Calculated properties

Within PET-MAD-S 1.6 (machine-learned potential), ordered In₀.₅Ga₀.₅Te (space group I222) ((001) biaxial strain, ε∥ = -4.5%, ε⊥ = 0) (remark: without LO-TO splitting) is found to have a top zone-centre optical mode of 219 cm-1.
Ga2NAs (space group P-4m2) was studied in PET-OMat-S (machine-learned potential) (remark: without LO-TO splitting), where its top zone-centre optical mode equals 443 cm-1.
InLiO (space group P4/mmm) ((001) biaxial strain, ε∥ = -2.25%, ε⊥ = 0) was studied in SevenNet-l3i5 (machine-learned potential) (remark: without LO-TO splitting), where its top zone-centre optical mode equals 476 cm-1.
Within DFT-PBE, GeHfO₄ (space group Cmmm) (remark: without LO-TO splitting) is found to have a top zone-centre optical mode of 774 cm-1.
Fe₂Co₃Pd₃ (space group P4̄m2) was studied in EAM (force field) (remark: without LO-TO splitting), where its top zone-centre optical mode equals 259 cm-1.
Li₂CuBi (space group Fm3̄m) (under an applied pressure of 4 GPa) was studied in DFT-PBEsol (remark: without LO-TO splitting), where its top zone-centre optical mode equals 365 cm-1.
Measurements on Ba2CaMoO6 (Fm-3m) find a highest zone-centre phonon of 802 cm⁻¹ (powder, Raman). Ba₂CaMoO₆ (space group I4/m) was studied in DFT-PBE (remark: without LO-TO splitting), where its top zone-centre optical mode equals 757 cm-1.
Within DFT-PBEsol, TiPd₂Hg (space group Fm3̄m) (keeping the TiPd₂Zn lattice) (remark: without LO-TO splitting) is found to have a top zone-centre optical mode of 231 cm-1.